formula  space group  system  measured  functional  remark  result
Ra2AcNbO6  #12  -  -  r2SCANh  -  theoretical band gap 4.34 eV
vanadyl phosphate  #12  -  -  r2SCAN+rVV10  -  theoretical lowest direct bandgap 2.22 eV
Cs4Pb9  #107  -  -  r2SCAN  -  D_calc 6.41 g/cm^3; formation energy with respect to competing phases 18 meV per atom; cohesion energy 2.47 eV atom⁻¹
TlCuTiTe3  P21/m  -  -  HSE06  -  theoretical lowest direct bandgap 0.57 eV
rock-salt SiC  Fm-3m  -  -  PBE  -  magnetic moment per atom 0.00 Bohr magnetons per atom
CoF4  P3  -  -  r2SCAN+U  -  D_calc 2.78 g/cm^3; formation energy with respect to competing phases 49 meV per atom
CuCdPS4  #82  -  -  HSE06  -  theoretical lowest direct bandgap 3.42 eV
Na2FeF4  #55  -  -  r2SCAN+U  the magnetic order is undecided  magnetic moment per atom 0.57 Bohr magnetons per atom
TaMoS  #129  -  -  r2SCAN+rVV10  -  D_calc 10.05 g/cm^3; cohesion energy 6.22 eV atom⁻¹; DOS at the Fermi level 0.621 per eV per atom
strontium yttrium tantalate  #87  -  Sr2YTaO6 (P21/c): band gap 4.7 eV (powder, diffuse reflectance)  r2SCANh  -  theoretical band gap 5.31 eV
Lu2H2TeSe  Pmc21  -  -  rev-vdW-DF2  -  formation energy per atom -1.22 eV atom⁻¹
CsZr2F9  #150  -  -  PBE  -  formation energy per atom -3.60 eV atom⁻¹
chromium(II) bromide  #58  -  -  r2SCAN+U+rVV10  -  theoretical lowest direct bandgap 1.44 eV
(POCl3)(P4O9)  #8  -  -  r2SCAN+D4  -  formation energy per atom -1.80 eV atom⁻¹
Cs2Pt2B  I4/mmm  -  -  r2SCAN  -  D_calc 5.80 g/cm^3; formation energy with respect to competing phases 496 meV per atom; cohesion energy 3.59 eV atom⁻¹; DOS at the Fermi level 0.45 per eV per atom
LuGaO3  #12  -  -  HSE06  -  magnetic moment per atom 0.00 Bohr magnetons per atom
MgNi2H3  #139  -  -  r2SCAN  -  magnetic moment per atom 0.00 Bohr magnetons per atom
lithium oxide  #62  -  Li2O (fluorite type, Fm-3m): formation enthalpy -142.4 kcal/mol (298 K)  PBE  -  formation energy per atom -1.75 eV atom⁻¹
cesium dicyanamide  #146  no spin  -  r2SCAN  -  shear modulus G 31 GPa; Young modulus 77 GPa
Nb2Os5SnB2  #127  -  -  PBE  -  magnetic moment per atom 0.00 Bohr magnetons per atom
Zn3H2Cl4  #5  -  -  r2SCAN  -  magnetic moment per atom 0.00 Bohr magnetons per atom
Li10Mn8Ni9Ge9  #119  -  -  r2SCAN  -  largest local moment 3.75 μ_B; magnetic polarization J 0.83 T; abs(P(E_F)) 31 %; ferromagnetic stabilization energy relative to the lowest competing magnetic order 76 meV per magnetic atom
U2OsC3  #71  -  -  r2SCAN  -  formation energy per atom -0.23 eV atom⁻¹
EuPO3F  #11  -  -  r2SCAN+rVV10  -  D_calc 5.40 g/cm^3; formation energy with respect to competing phases 124 meV per atom; cohesion energy 5.62 eV atom⁻¹